## BaSrZr2O6 (R3m, rhombohedral)
PBE results
remark: doubtful: it includes the strain energy of another functional's geometry
ΔE_f: -3.24 eV atom⁻¹

## HfTi2W3N6 (P3m1, trigonal), biaxially strained by +1% in the (0001) plane
PBE results
D(E) averaged from about 0.4 eV below to about 0.4 eV above E_F: 0.391 states/eV per atom

## Mn3IrN (Pm-3m, cubic), biaxially strained by +1% in the (001) plane
PBEsol results
remark: doubtful
volume: 10.4 Å³/atom
expt.: unstrained Mn3IrN (Pm-3m): volume = 11.98 Å³/atom (diffraction)

## Mn2AsPO6, ultrathin sheet
PBEsol results
remark: not the ground state; doubtful
valence band maximum below the vacuum level: 4.63 eV

## TiTaCN (R3m), at 4 GPa
LDA results
volume: 9.9 Å³/atom

## HfZrCN (R3m, rhombohedral), biaxially strained by -2.4% in the (0001) plane
PBEsol results
(0001) out-of-plane strain: 1.558 %

## RuNbO4 (Cmmm)
MACE-MPA-0 (machine-learned potential) results
shear modulus (VRH average): 58.83 GPa
Young's modulus (Voigt–Reuss–Hill average): 160.9 GPa

## CuGaW2O8 (P2, monoclinic), uniaxially strained by -2.4% along [001]
PET-MAD-S 1.6 (machine-learned potential) results
strain energy: 4.038 meV atom⁻¹
stress along the uniaxial loading direction (positive for tension): -4.976 GPa

## LaRu2Si2 (I4/mmm)
WC results
remark: doubtful: it includes the strain energy of another functional's geometry
ΔE_f: -0.86 eV atom⁻¹

## Cd2Pb3Se2Te3 (Cm), on the lattice of Cd2Hg3Se2Te3
B3LYP results
calculated minimum direct energy gap: 1.800 eV

## Zn2BiNbN4 (Pm, monoclinic)
PBE results
hole conductivity effective mass (directional harmonic mean): 0.661 m_e

## Ge3S2Se (P-3m1, trigonal)
r2SCAN results
volume: 20.4 Å³/atom

## AgAl (R-3m), started as CuPt type
PBE results
volume: 17.0 Å³/atom

## Ru2GeSi (P4/mmm)
PBE results
D(E) averaged from about 0.2 eV below to about 0.2 eV above E_F: 0.145 states/eV per atom

## La2AlGaSe6 (P4/mmm)
MACE-MPA-0 (machine-learned potential) results
ΔE_f: -1.00 eV atom⁻¹

## cubic diamond (C)
rVV10 results
Hill-averaged Poisson ratio: 0.069
empirical Vickers hardness estimate: 77.20 GPa
speed of sound (longitudinal, polycrystalline): 17.85 km s⁻¹
speed of sound (shear waves, polycrystal): 12.15 km s⁻¹
Debye temperature from elastic constants: 2200 K
expt.: Poisson's ratio = 0.07 (diamond, indenter), Knoop hardness = 7000 kgf/mm² (diamond, 298 K), longitudinal speed of sound = 18000 m/s (diamond), transverse speed of sound = 12.8 km/s (diamond), Debye temperature = 1860 K (diamond, approximate value)

## TaGeC2 (P6_3mc, hexagonal)
LDA results
single-crystal elastic constant C33: 352.3 GPa
single-crystal elastic constant C44: 55.91 GPa

## GeSi3O8 (Cmmm, orthorhombic)
HSE06@PBE results
calculated minimum direct energy gap: 5.553 eV

## CdTiO3 (R3c, rhombohedral)
MACE-MPA-0 (machine-learned potential) results
ΔE_f: -2.38 eV atom⁻¹
expt.: CdTiO3 (R-3): formation enthalpy = -1231 kJ/mol (298 K, Barin's thermochemical tables)

## α-CsSnI3 (Pm-3m, cubic), uniaxially strained by -1.2% along [111]
r2SCAN results
volume: 48.5 Å³/atom
expt.: unstrained CsSnI3 (Pnma): volume = 43.59 Å³/atom (300 K, diffraction)

## BaCaNb2O6 (P4mm)
PBE results
volume: 13.7 Å³/atom

## InTaO4 (P-4m2)
PBEsol results
ΔE_f: -2.33 eV atom⁻¹

## MgV2O4 (I4_1/amd, tetragonal), biaxially strained by +1% in the (001) plane
r2SCAN results
D(E) averaged from about 0.4 eV below to about 0.4 eV above E_F: 0.478 states/eV per atom

## EuHoFeGe2 (C2/m, monoclinic)
PBE+U results
unit-cell edge length a: 10.82 Å
length of lattice vector b: 4.268 Å
lattice constant c: 10.84 Å
angle β between the conventional lattice vectors a and c: 119.1 degrees

## Al4P2AsSb (Cm)
MACE-MPA-0 (machine-learned potential) results
volume: 23.2 Å³/atom

## PbSnSSe (Amm2, orthorhombic), uniaxially strained by -1% along [100]
r²SCAN+rVV10 results
m_e*: 0.21 m_e

## anatase TiO2
r2SCAN results
remark: doubtful: it includes the strain energy of another functional's geometry
energy relative to the P42/nmc phase: -130.3 meV atom⁻¹

## In2PAs (P-4m2, tetragonal)
GFN1-xTB (tight binding) results
volume: 27.2 Å³/atom

## bcc Nb
LAK results
D(E) averaged from about 0.2 eV below to about 0.2 eV above E_F: 1.494 states/eV per atom
mean magnitude of the group velocity on the Fermi surface: 5.577 10⁵ m/s

## HfSi5C4Ge2 (P3m1, trigonal)
r2SCAN results
D(E) averaged from about 0.4 eV below to about 0.4 eV above E_F: 0.224 states/eV per atom

## Ge2SSe (Pmc2_1, orthorhombic)
rVV10 results
volume: 23.7 Å³/atom

## Ru7Si4 (P-6m2, hexagonal)
MACE-MPA-0 (machine-learned potential) results
remark: without LO-TO splitting
highest optical phonon frequency at Γ: 409 1/cm